At the GW (G0W0@PBE) level, C40 CrSi₂ (space group P6₂22, No. 180) ([0001] axis strained by +1%, remaining dimensions unchanged) shows a computed band gap of 0.5 eV. Experiment gives unstrained CrSi2 (P6222) a band gap of 0.35 eV.

At the HSE06 level, Cs2TlRhF6 (space group Fm-3m) shows a computed band gap of 4.4 eV.

At the HSE06 level, hexagonal NbAu₂ (space group P6/mmm, No. 191) shows a computed band gap of 0.0 eV.

At the LDA level, Nb5Ru (space group P4/mmm) shows a computed band gap of 0.0 eV.

At the HSE06+D3(BJ) level, monoclinic HfTiSSe₃ (space group Pm, No. 6) shows a computed band gap of 0.5 eV.

According to AM05, rhombohedral Pb₃SeO₆ (space group R-3, No. 148) (in the Ba₃SeO₆ lattice) has a computed band gap of 1.1 eV.

At the vdW-DF-cx level, rokühnite (H₄FeO₂Cl₂) (-1.5% uniaxial strain parallel to [001]) (remark: doubtful) shows a computed band gap of 0.0 eV.

According to HSE06, triclinic As₂SnTeSe₄ (space group P1, No. 1) (in the Sb₂SnTeSe₄ lattice) has a computed band gap of 1.6 eV.

At the HSE06 level, cubic Ni₂CoSi (space group F-43m, No. 216) shows a computed band gap of 0.0 eV.

At the HSE06 level, tetragonal Zn₃FeS₄ (space group I-42m, No. 121) (remark: doubtful) shows a computed band gap of 2.5 eV.

According to GGA-PBEsol, monoclinic C₄H₃OsO₄P (space group Cc, No. 9) (in the C₄H₃FeO₄P lattice) has a computed band gap of 2.9 eV.

According to GGA-PBEsol, Ba2WO5 (space group Pnma) (+0.75% shear strain between [001] and [100]) has a computed band gap of 2.8 eV. In experiments on unstrained Ba2WO5 (Pnma), the band gap is 3.9 eV (powder, UV-vis diffuse reflectance).

At the SG4 level, trigonal PtTiNb₂S₈ (space group P3m1, No. 156) (1.5 GPa) shows a computed band gap of 0.0 eV.

At the HSE06 level, AgSn2InTe4 (space group P2/m) (+3% biaxial strain in the (100) plane) shows a computed band gap of 0.0 eV.

At the r²SCAN level, tetragonal Pd₃Ni₃GeSi₅ (space group P4mm, No. 99) ([110] axis strained by -3.6%, remaining dimensions unchanged) shows a computed band gap of 0.0 eV.

According to HSE06, cubic Sc₂RuPt (space group Fm-3m, No. 225) has a computed band gap of 0.0 eV.